How well do first-principles methods describe fcc Kr (Fm-3m)?

Electronic dielectric constant
- measured: 1.88 (solid, low-frequency optical dielectric constant of bulk solid)
- measured: 1.8 (solid)
- calculated, r2SCAN+rVV10 shifted to the HSE06 gap: 2.08

Bulk modulus
- measured: 3.5 GPa (fcc)
- measured: 3.45 GPa (solid, 0 K, zero-temperature value)
- measured: 3.44 GPa (solid)
- measured: 3.61 GPa (fcc, low temperature)
- calculated, r2SCAN+rVV10: 4.4 GPa

Electron mass
- measured: 0.5 m_e (solid, from Wannier series of methyl iodide impurity, impurity absorption spectra)
- calculated, PBEsol+D3+SOC: 0.468 m_e
- calculated, MGGAC: 0.495 m_e
- calculated, rSCAN: 0.468 m_e
- calculated, rVV10: 0.426 m_e
- calculated, mTASK: 0.492 m_e
- calculated, HSE12: 0.465 m_e
- calculated, r2SCAN+rVV10: 0.448 m_e
- calculated, r2SCAN+D3(BJ): 0.469 m_e
- calculated, sX-LDA: 0.465 m_e
- calculated, HSE06+D3: 0.523 m_e
- calculated, DFT-LDA: 0.395 m_e

Cohesive energy
- measured: 0.116 eV per atom (solid, 0 K)
- measured: 11.1 kJ/mol, or 0.115 eV per atom (solid, 0 K)
- measured: 2.55 kcal/mol, or 0.111 eV per atom (fcc, heat of sublimation)
- calculated, r2SCAN+rVV10: 0.14 eV/atom

Density
- measured: 3.07 g/cm³ (fcc)
- measured: 3.09 g/cm³ (fcc)
- measured: 2.82 g/cm³ (solid, 116 K, at the melting point)
- measured: 3000 kg/m³, or 3 g/cm³ (solid, solid at low temperature)
- calculated, r2SCAN+rVV10: 3.21 g/cm³
- calculated, r2SCAN+D3(BJ): 3.004 g/cm³

C12
- measured: 1.725 GPa (fcc, single crystal, 114 K, first sound, Brillouin scattering)
- calculated, r2SCAN+rVV10: 3.4 GPa

C11
- measured: 5.14 GPa (fcc, 10 K)
- measured: 2.89 GPa (fcc, single crystal, 114 K, zero sound, neutron scattering)
- calculated, r2SCAN+rVV10: 6.5 GPa

Lattice constant a
- measured: 5.64 Å (fcc, 4 K)
- measured: 5.706 Å (fcc)
- calculated, r2SCAN+D3(BJ): 5.701 Å

Band gap
- measured: 11.6 eV (exciton series limit in absorption and reflection)
- measured: 11.7 eV (solid, from Wannier series limit, n=2 and 3 lines, optical exciton series)
- measured: 11.61 eV (solid)
- calculated, r2SCAN+D3(BJ): 8.05 eV
- calculated, MGGAC: 9.27 eV
- calculated, mTASK: 12.87 eV
- calculated, sX-LDA: 8.14 eV
- calculated, DFT-LDA: 6.76 eV
- calculated, r2SCAN+rVV10: 7.95 eV
- calculated, HSE: 8.69 eV
- calculated, HSE12: 9.13 eV
- calculated, HSE06+D3: 8.65 eV
- calculated, rVV10: 6.75 eV
- calculated, PBEsol+D3+SOC: 6.91 eV
- calculated, rSCAN: 8.01 eV

C44
- measured: 2.68 GPa (10 K, inelastic neutron scattering)
- measured: 1.35 GPa (solid, single crystal, 115 K)
- measured: 1.261 GPa (fcc, single crystal, 114 K, first sound, Brillouin scattering)
- calculated, r2SCAN+rVV10: 3.8 GPa